Computed values

| Crystal | Symmetry | Case | lab value | Functional | Remark | Theoretical E_gap [eV] |
|---|---|---|---|---|---|---|
| SbGa3Se4Te2 | Cm | - | - | optB86b-vdW | - | 0.76 |
| HfVSe4 | P2/m | - | - | LDA | - | 0.00 |
| SnSe2 | I-42d | -4.5% uniaxial strain along [110], other dimensions held | unstrained SnSe2 (CdI2 type, P-3m1): band gap = 0.97 eV (single crystal, 300 K, indirect, forbidden transitions, optical absorption edge) | GLLB-SC | - | 2.58 |
| Ru2NiAl2 | I4mm | - | - | HSE06 | - | 0.00 |
| MgGa2GeN4 | I-42m | - | - | DD-PBE0 | - | 3.55 |
| Ag2Ga2TeSe3 | C2 | - | - | GW (G₀W₀@HSE06) | - | 1.52 |
| SrCo2Sn2 | I4/mmm | - | - | r²SCAN+rVV10 | - | 0.00 |
| MgCdZn2O4 | Amm2 | - | - | DD-RSH-CAM | - | 3.69 |
| Ca3As2 | P-3m1 | - | - | B3PW91 | - | 1.86 |
| Cu2MoBr6 | R-3 | - | - | r²SCAN+D3(BJ) | - | 0.00 |
| In4Al3As2Bi5 | R3m | - | - | vdW-DF | - | 0.00 |
| NiAuBi2 | P-3m1 | in the unit cell of NiAuSn2 | - | OFR2 | - | 0.00 |
| Li2PbGeSe2S2 | Fmm2 | - | - | evGW@r²SCAN | doubtful: the result may have an error that comes from the set-up or the analysis | 2.60 |
| GeBi4Te7 | P-3m1 | +1.5% shear strain between [1-100] and [0001] | unstrained GeBi4Te7 (P-3m1): band gap = 0.21 eV (powder, temperature dependence of resistivity in the intrinsic region) | r²SCAN+rVV10 | - | 0.78 |
| MgLi2SnTe4 | I-4 | - | - | HSE06 | - | 2.04 |
| YN2 | C2/c | - | - | HISS+SOC | doubtful: it relaxed to a cell whose proportions differ from the given one's by over 8% | 0.00 |
| Na2PtI4Br2 | P-1 | - | - | DD-r²SCANH | - | 2.18 |
| AgAlTe2 | P3m1 | - | AgAlTe2 (I-42d): band gap = 2.35 eV | HSE06 | - | 0.53 |
| NiAg4Sn | C2/m | in the unit cell of PdAg4Sn | - | AM05 | - | 0.00 |
| MgMn4Sn | F-43m | - | - | PBEsol | - | 0.00 |
| CsBiS2 | R3m | in the unit cell of TlBiS2 | unstrained CsBiS2 (β, CsSbS2 type, P21/c): band gap = 1.43 eV | GW (G₀W₀@HSE06) | - | 1.98 |
| ZrIr2In | P4/mmm | - | - | vdW-DF2 | - | 0.00 |
| Ba2HFCl2 | P-4m2 | - | - | optPBE-vdW | - | 4.03 |
| Sc4As3Se | Pm-3m | - | - | HSE12s | - | 0.00 |
| CaYRh2 | P4/mmm | - | - | PBEsol+DMFT | - | 0.00 |
| Cd2STe | P3m1 | - | - | HSE06 | - | 0.88 |
| Ag2AuZn3 | R-3m | - | - | HSE06 | - | 0.00 |
| MgO | I4/m | - | MgO (Fm-3m): band gap = 7.8 eV (direct) | r2SCAN | - | 3.90 |
| Mo2AlC | R-3m | - | - | SOGGA11 | - | 0.00 |
| Sn3SeS5 | R3 | -0.75% uniaxial strain along [11-20] | - | DSH | - | 2.38 |
| NaZnSeH | R-3m | - | - | M06-SX | - | 3.67 |
| TaPtSi | P63mc | - | - | HSE06 | - | 0.00 |